Calculated properties

hexagonal Ti3Nb3Ge2Si(10-10) (P-62m), t_film = 17.7 Å
functional: GGA-PBEsol
calculated band-gap energy: 0.00 eV

monoclinic Nb2W2S5Se3 (Cm)
functional: rVV10
D(E) averaged from about 0.4 eV below to about 0.4 eV above EF: 0.412 states/eV per atom

cubic LiNbIrAl intermetallic (F-43m)
functional: r²SCAN
lattice parameter a: 6.139 Å
ρ: 9.158 g/cm³
mean NN distance: 2.658 Å
shortest interatomic distance: 2.658 Å

TaCo2Ni (P4/mmm), neutral Ta-on-Ni antisite, 32-atom cell
functional: GGA-PBEsol
D(E) averaged from about 0.4 eV below to about 0.4 eV above EF: 0.781 states/eV per atom
total spin magnetic moment of the cell: 0.000 μB
highest spin moment of any atom: 0.000 μB

monoclinic Ti2Co3NiSi2Ge2 (C2)
functional: GGA-PBEsol
D(E) averaged from about 0.4 eV below to about 0.4 eV above EF: 0.748 states/eV per atom
E_mix (ref. Ti2Co3NiSi4 and Ti2Co3NiGe4, both C222): 1.652 meV atom⁻¹

RbFeSe2 (C2/c)
functional: HSE
lattice parameter a: 7.644 Å
b lattice parameter: 12.32 Å
c: 5.827 Å
experiment: a = 7.476, b = 12.1, c = 5.666 Å (295 K, powder X-ray diffraction, on the paper's own axes)

tetragonal Rb2RuCl4Br2 (I4/mmm)
functional: HSE
magnetic moment: 0.22 μ_B/atom

orthorhombic Mg3PdCu intermetallic (Cmcm), (100) face, t_film = 8.9 Å
functional: HSE
D(E) averaged from about 0.2 eV below to about 0.2 eV above EF: 0.350 states/eV per atom

tetragonal potassium sodium niobium selenide K2NaNbSe4(001) (I-42m), t_film = 10.9 Å
functional: TASK
EA: 3.23 eV

L12 ZrAl3, V(Zr)^0 center, 32-atom supercell
functional: HSE
D(E) averaged from about 0.4 eV below to about 0.4 eV above EF: 0.280 states/eV per atom

rhombohedral scandium vanadium oxide Sc3VO6 (R-3), Hf(V) center (site 2 of 2), site fraction 1/4
functional: r²SCAN+rVV10
substitutional energy: -2.32 eV

Ni2AuCu (P4mm), (110) surface, 3.8 Å film
functional: MACE-MPA-0 (machine-learned potential)
surface energy: 1.46 J/m²

tetragonal YAg8 intermetallic (I4/mmm), (110) face, t_film = 6.2 Å
functional: HSE
D(E) averaged from about 0.2 eV below to about 0.2 eV above EF: 0.321 states/eV per atom

tetragonal titanium nickel phosphide TiNi4P2(001) (P42/mnm), t_film = 3.5 Å
functional: HSE
remark: doubtful: it includes the strain energy of another functional's geometry
surface energy: 1.96 J/m²

hexagonal cesium iridium sulfide CsIrS2(11-20) (P63/mmc), t_film = 9.4 Å
functional: MS1
calculated direct gap Eg,dir: 0.707 eV

Ca5Au2 (P-1), Hf substituting for Ca (3-fold site), 1 in 20
functional: HSE
substitutional energy: 1.74 eV